Computed values

Crystal  Symmetry  System  Method  Remark  Cell volume per atom [Å3/atom]  experiment
WCr3O8  Pm  -  PBE  -  11  -
Mn2AuZn  P4/mmm, no. 123  under uniaxial strain of -2.25% in the [001] direction  CHGNet 0.3.0 (machine-learned potential)  -  16  -
Si2CGe  P3m1  +2% biaxial strain in the (10-10) plane  PET-OMAD-S (machine-learned potential)  -  15  -
TaVCSn  Pmm2, no. 25  at p = 10 GPa  MACE-MPA-0 (machine-learned potential)  -  16  -
NiAs-type beryllium sulphide  -  -  PET-OMAD-S+D3(BJ) (machine-learned potential)  -  12  -
Ba2SrTi3O9  Cmmm, no. 65  under uniaxial strain of -1.2% in the [100] direction  SevenNet-l3i5 (machine-learned potential)  -  13  -
CoNi3W8  Pm-3m  -  SevenNet-l3i5 (machine-learned potential)  -  16  -
ZrMoN2  P-3m1, no. 164  +1% biaxial strain parallel to (0001)  PBEsol  -  11  -
Fe6CdO8  I4/m  -  PBE+U  -  11  -
NbMoN2  Pmm2, no. 25  -  revTPSS  -  10  -
Ta2Ag  I4/mcm, no. 140  -  PBE  -  18  -
IrGa3  P4_2/mnm, no. 136  -  PBEsol  -  18  -
zinc blende aluminum arsenide  -  +0.75% biaxial strain parallel to (001)  r²SCAN  -  23  unstrained AlAs (F-43m): volume 22.67 Å³/atom (diffraction)
Ni2InSn  Fm-3m, no. 225  -  PBEsol  -  15  -
Cd2Mg3Se2Te3  Cm, no. 8  -  r²SCAN  -  31  -
CdZnTe2  P-4m2, no. 115  -  PBEsol  -  31  -
Sc4AlN5  C2/m, no. 12  -1% biaxial strain parallel to (010)  PET-OMat-S (machine-learned potential)  -  11  -
B2 PdAl  Pm-3m  -  MACE-MPA-0 (machine-learned potential)  -  14  -
AgAu4Pd  P-6m2, no. 187  at p = 6 GPa  PBEsol  -  16  -
TiMoCN  Cm, no. 8  -1.2% biaxial strain parallel to (001)  SevenNet-0 (machine-learned potential)  -  11  -
nitratine (sodium nitrate)  R-3c, no. 167  at p = 4 GPa  LDA  -  10  NaNO3 (R-3c) at ambient pressure: volume 12.28 Å³/atom (diffraction)
La3AgSiS7  P63  -0.75% uniaxial strain along [0001]  PBEsol  -  22  unstrained La3AgSiS7 (P63): volume 22.67 Å³/atom (293 K, diffraction)
Fe4Co3Pd  P4/mmm, no. 123  P4/mmm-type order, 33% pairs of dissimilar atoms  LDA  -  11  -
Co2GeSi  P2_1/c, no. 14  -  MACE-MPA-0 (machine-learned potential)  -  12  -
Co3Ni4Si4  P3m1  -  PBEsol  -  11  -
zinc blende aluminium phosphide  F-43m, no. 216  -  r²SCAN  -  20  -
InSbSe4  Cmmm, no. 65  -  MACE-MPA-0 (machine-learned potential)  -  29  -
h-yttrium orthoferrite  P6_3/mmc, no. 194  +4.5% biaxial strain parallel to (0001)  r²SCAN  not the ground state  13  unstrained YFeO3 (Pnma): volume 11.19 Å³/atom (diffraction)
Si3Ge2Sn  Imm2, no. 44  -1.2% biaxial strain parallel to (001)  r²SCAN  -  23  -
Ge4TeSe3  R3m, no. 160  under uniaxial strain of +3.6% in the [0001] direction  PBE  -  26  -
A15 trivanadium silicide  Pm-3n, no. 223  -  r²SCAN  -  13  volume 13.30 Å³/atom (diffraction)
Ba3Lu2S6  I4/mmm  -  PET-OMAD-S (machine-learned potential)  -  28  -